First-principles data

| crystal | symmetry | case | method | result |
|---|---|---|---|---|
| tetragonal Ta3WNi2N | P4mm, #99 | (111) slab, ISPIN = 1 | r²SCAN | γ_surf 2.68 J/m² |
| monoclinic Ni26Pt4Au2GaGe30B | Pm, #6 | - | r²SCAN | net magnetization 0.00 Bohr magnetons per atom |
| cubic TcAs2 | Im-3m, #229 | - | r2SCAN+rVV10 | compression modulus 162 GPa |
| triclinic La4Sc4PS10Cl | P1, #1 | (01-1) slab | r²SCAN | γ_surf 0.67 J/m² |
| rhombohedral Sc3V2C4 | R-3m, #166 | - | r²SCAN | V/N 12.2 Å^3/atom |
| tetragonal Ta2NiOs3Rh2 | P4mm, #99 | (112) slab, ISPIN = 1 | r²SCAN | γ_surf 2.70 J/m² |
| cubic Ag2ZnBr4 | Fd-3m, #227 | - | a hybrid's calculation of manganese's light (HSE06 ΔSCF on r2SCAN+U's structure, scaled to measurement) | Mn²⁺ emission energy 2.35 eV |
| hexagonal Sr3Ca2As3 | P6_3/mcm, #193 | (20-21) slab | r2SCAN+rVV10 | work function Φ 2.43 eV |